DFT results

Y<sub>2</sub>GeCl<sub>2</sub> [R-3m]
functional: revM06
calculated direct gap E<sub>g</sub>,dir: 2.273 eV

pyrite-type PtBi2 [Pa-3]
functional: HSEsol
calculated energy band gap: 0.0 eV
experiment: band gap = 0 eV (a metal, no gap)

C<sub>20</sub>H<sub>19</sub>NO<sub>4</sub> [P-1], (010) in-plane biaxial strain of -1.2%
functional: rVV10
longest N bond length in the first coordination shell: 1.029 Å
perpendicular strain ε<sub>⊥</sub> along the (010) normal: 1.387 %

CsGeO<sub>6</sub>Cl [P312]
functional: LC-ωPBE
calculated direct gap E<sub>g</sub>,dir: 9.812 eV

Be<sub>2</sub>ZnSSe<sub>2</sub> [Cmc2<sub>1</sub>]
functional: PET-MAD-S 1.6 (machine-learned potential)
E<sub>form</sub>: -1.0 eV per atom

Ru<sub>3</sub>RhCo<sub>6</sub> [P3m1]
functional: DFT (PBEsol)
remark: doubtful
theoretical density: 10.76 g/cm³
mean nearest-neighbour distance: 2.475 Å
a-axis length: 2.592 Å
c lattice constant: 20.14 Å
mean bond length between the Ru site and its 12 nearest neighbours: 2.567 Å

VPd<sub>5</sub>Si [P4/mmm]
functional: LDA+SOC
density of states within about 0.2 eV of the Fermi energy: 0.785 states/eV per atom
highest spin moment of any atom: 1.290 μ_B
largest absolute orbital contribution to an atom's magnetic moment: 0.023 μ_B

PdAl<sub>6</sub> [P4/mmm]
functional: r2SCAN meta-GGA
theoretical density: 3.819 g/cm³
mean nearest-neighbour distance: 2.632 Å
a-axis length: 4.058 Å
c lattice constant: 7.086 Å
average distance from the Al site to the atoms in its nearest-neighbour shell: 2.781 Å

Ti<sub>6</sub>CoPd [Pm-3]
functional: DFT-LDA
V/N: 14 Å^3/atom

rock-salt GaN, (110) in-plane biaxial strain of +1.5%
functional: DFT-LDA
V/N: 9 Å^3/atom
experiment: unstrained GaN (P63mc): volume = 11.52 Å³/atom (diffraction)

orthorhombic Cr<sub>3</sub>C<sub>2</sub>, at 4.5 gigapascals
functional: r2SCAN meta-GGA
density of states within about 0.4 eV of the Fermi energy: 0.643 states/eV per atom

MnBr2 [C2/m]
functional: r2SCAN+rVV10
V/N: 26 Å^3/atom

C6Cl4S4 [P21/c], +2.4% uniaxial strain along [001], other dimensions held
functional: rVV10
harmonic mean of the directional hole effective masses: 2.848 mₑ
E<sub>strain</sub>: 0.539 meV per atom
longitudinal stress in uniaxial tension (+) or compression (−): 0.386 GPa

cubic perovskite CsCdF3 [Pm-3m]
functional: GW (G0W0@r2SCAN)
calculated direct gap E<sub>g</sub>,dir: 7.659 eV
median optical transition energy: 16.34 eV

Ti<sub>2</sub>CdI<sub>4</sub> [C2/m]
functional: SOGGA
modulus of rigidity (Hill average): 10.68 GPa
Young's modulus (Voigt–Reuss–Hill average): 26.12 GPa
isotropic Poisson ratio (VRH): 0.223
polycrystalline longitudinal sound velocity: 2.348 km s⁻¹
speed of sound (shear waves, polycrystal): 1.401 km s⁻¹
θ<sub>D</sub> from elastic constants: 146.6 K

C<sub>13</sub>H<sub>10</sub>N<sub>4</sub>S<sub>5</sub> [C2]
functional: rVV10
remark: without LO-TO splitting
ω<sub>max</sub>(Γ): 3295 cm-1